[PBE+U] Gd2MnNiO6 double perovskite: largest spin moment on one atom = 6.850 μB
[GGA-PBE] Sr3EuSi8 (space group R32, No. 155): largest spin moment on one atom = 6.781 μB
[r²SCAN] NbW3CrN5 (space group P3m1) (remark: doubtful): largest spin moment on one atom = 1.752 μB
[PBE+U] NiBi2SiO6 (space group R3, No. 146): largest spin moment on one atom = 1.779 μB
[PBE+U] Na3VF7 (space group P4/mbm, No. 127): largest spin moment on one atom = 0.980 μB
[GGA-PBEsol] Mn2SnS4 (space group Cmmm, No. 65), -1.2% isotropic strain within the (001) plane: largest spin moment on one atom = 4.035 μB, energy relative to the unstrained cell = 2.108 meV/atom, mean in-plane stress, positive in tension = -1.364 GPa
[r²SCAN] Cs3CrGe2O7 (space group C2/c, No. 15): largest spin moment on one atom = 2.820 μB
[PBE+U] Gd3EuB24 (space group P4/mmm): largest spin moment on one atom = 6.890 μB
[r²SCAN] K3CrF7 (space group P4/mbm): largest spin moment on one atom = 1.950 μB
[PBE+U] orthorhombic yttrium nickelate: largest spin moment on one atom = 1.390 μB [experimental value: YNiO3 (monoclinic distorted perovskite, insulating state, P21/c): ordered moment 1.4 μB (powder, for Ni)]
[LDA] MnS (space group Cmc21), -1.5% uniaxial strain along [100]: largest spin moment on one atom = 3.691 μB [experimental value: unstrained MnS (α, Fm-3m): ordered moment 5 μB (for Mn, 4.2 K)]
[PBE+U] K2SrV2O7 (space group I4/mmm): largest spin moment on one atom = 0.000 μB
[revPBE] ferric titanate (Fe2TiO5) (space group Cmc21, No. 36), +3% uniaxial strain parallel to [100]: largest spin moment on one atom = 3.964 μB
[PBE+U] Ba2MnB2O6 (space group R-3m, No. 166): largest spin moment on one atom = 4.630 μB
[r²SCAN] Co2Zn2Ta2O9 (space group P-3c1, No. 165): largest spin moment on one atom = 2.670 μB
[PBE+U] Li3Fe2SnO6 (space group P-1): largest spin moment on one atom = 4.020 μB
[PBE+U] Bi2V4O11 (space group C2/m): largest spin moment on one atom = 1.060 μB
[r²SCAN] nickel chromate (NiCrO4) (space group Cmcm, No. 63): largest spin moment on one atom = 1.585 μB
[PBE+U] lead iron tantalate (Pb2FeTaO6) (space group P4/mmm, No. 123), shear strain of +1.8% between the [110] and [001] directions (remark: not the ground state): largest spin moment on one atom = 4.179 μB [experimental value: unstrained Pb2FeTaO6 (alloy, R3m): ordered moment 3.08 μB (for Fe, 10 K, neutron powder diffraction)]
[PW91] CsCrP2Te7 (space group C2, No. 5), +2% uniaxial strain parallel to [100]: largest spin moment on one atom = 2.687 μB
[HSEsol] NaLiMn3O6 (space group C2): largest spin moment on one atom = 3.711 μB
[PBE+U] K2Mn8O17 (space group C2/m, No. 12): largest spin moment on one atom = 3.370 μB
[PBE+U] LiPtCoF6 (space group Cc, No. 9): largest spin moment on one atom = 2.770 μB
[GGA-PBEsol] VWTi2O8 (space group Pmmm), on the lattice of HfWTi2O8 (remark: doubtful: differences from other cells or methods may come from unequal k-meshes, smearings or other settings): largest spin moment on one atom = 1.085 μB